Computed values

At the PBEsol level, zirconium oxide (Zr$_{3}$O) (space group No. 182) (ε$_{biax}$ = +0.5% in the (10$\bar{1}$0) plane) shows a volume of 18 Å³ per atom. In experiments on unstrained Zr3O (R-3c), the volume is 17.83 Å³/atom (diffraction).
At the MACE-MPA-0 (machine-learned potential) level, ordered Mg$_{0.5}$Zn$_{0.5}$O (space group No. 164) shows a volume of 10 Å³ per atom.
At the PBEsol level, Ca$_{3}$TaCAs$_{2}$ (space group No. 187) shows a volume of 22 Å³ per atom.
According to revPBE, tetragonal PbTiO$_{3}$ (uniaxial strain ε = -0.75% along [110]) has a volume of 15 Å³ per atom. In experiments on unstrained PbTiO3 (P4mm), the volume is 12.68 Å³/atom (298 K, diffraction).
According to PET-MAD-S 1.6 (machine-learned potential), ordered Hg$_{0.375}$Zn$_{0.625}$Se (space group No. 6) (ε$_{biax}$ = -1% in the (001) plane) has a volume of 25 Å³ per atom.
According to rSCAN, lithium gallium germanide (LiGaGe) (space group No. 186) (ε$_{biax}$ = -2% in the (0001) plane) has a volume of 17 Å³ per atom. As measured, unstrained LiGaGe (P63mc) has a volume of 17.07 Å³/atom (diffraction).
At the PET-OMat-S (machine-learned potential) level, HfGeO$_{4}$ (space group No. 115) shows a volume of 11 Å³ per atom. As measured, HfGeO4 (I41/a) has a volume of 10.34 Å³/atom (diffraction).
At the PBE+D3(BJ) level, hafnium tantalum tin sulfide (HfTaSnS$_{6}$) (space group No. 156) (under 4 GPa) shows a volume of 19 Å³ per atom.
At the PBEsol level, MgSiNSb (space group No. 156) (uniaxial strain ε = +1% along [0001]) shows a volume of 20 Å³ per atom.
At the PET-MAD-S 1.6 (machine-learned potential) level, scandium gallium nitride (Sc$_{2}$GaN$_{3}$) (space group No. 139) shows a volume of 11 Å³ per atom.
According to PET-OMAD-S (machine-learned potential), Cs2Au2Br3Cl3 (space group Fmm2) (-1.2% biaxial strain in the (100) plane) has a volume of 30 Å³ per atom.
At the r2SCAN level, rutile TiO$_{2}$ (ε$_{biax}$ = -1% in the (001) plane) shows a volume of 10 Å³ per atom. Experimentally, unstrained TiO2 (P42/mnm) has a volume of 10.39 Å³/atom (diffraction).
According to PBEsol, scandium manganese aluminum arsenide (ScMn$_{2}$AlAs) (space group No. 107) (alternating spin-up and spin-down (001) planes) has a volume of 15 Å³ per atom.
At the PET-OMat-S (machine-learned potential) level, TaSiCSn (space group No. 25) (under 10 GPa) shows a volume of 16 Å³ per atom.
At the PBE level, VRuO4 (space group Cmmm) (+2.4% uniaxial strain along [001]) shows a volume of 10 Å³ per atom.
At the MACE-MPA-0 (machine-learned potential) level, molybdenum titanium nitride (Mo$_{3}$TiN$_{4}$) (space group No. 166) shows a volume of 10 Å³ per atom.